First-principles data

Q: What does HSEsol give for IrRu8 intermetallic (space group I4/mmm)?
A: The average volume per atom is 13.1 Å3/atom.

Task: estimate the GGA-PBEsol result for Ca5S4Se (space group C2/m).
Answer: calculated smallest direct gap 2.539 eV

Task: estimate the LDA result for Cu8SnGe (copper tin germanide) (space group P422).
Answer: calculated band gap 0.00 eV

Q: What does GGA-PBEsol give for B20 iron monosilicide?
A: The GH is 149.4 GPa, the Young's modulus (Voigt–Reuss–Hill average) is 371.2 GPa, the C11 is 417.6 GPa, the C12 is 151.8 GPa, the C44 is 161.5 GPa and the Poisson's ratio (Hill) is 0.243.
In experiments on FeSi (P213), the shear modulus is 116.5 GPa (ultrasonic interferometry with synchrotron X-rays), the Young's modulus is 310 GPa, the C11 is 316.7 GPa (single crystal, 300 K), the C12 is 112.9 GPa (single crystal, 292.8 K, ultrasonic pulse-echo) and the C44 is 125.2 GPa (single crystal, 300 K).

Task: estimate the HSE06@PBE result for a 2D form of SnGeS3 (+1% biaxial strain in its plane).
Answer: calculated band gap 2.85 eV

Q: What does r²SCAN give for SnHg3Se4 (tin mercury selenide) (space group I-42m)?
A: The calculated band gap is 0.27 eV.

Task: estimate the HSE result for Ga2B4AsSb5 (space group Pmm2).
Answer: calculated smallest direct gap 0.534 eV

Q: What does DD-PBE0 give for CsKS (cesium potassium sulfide) (space group Pnma)?
A: The calculated band gap is 4.23 eV.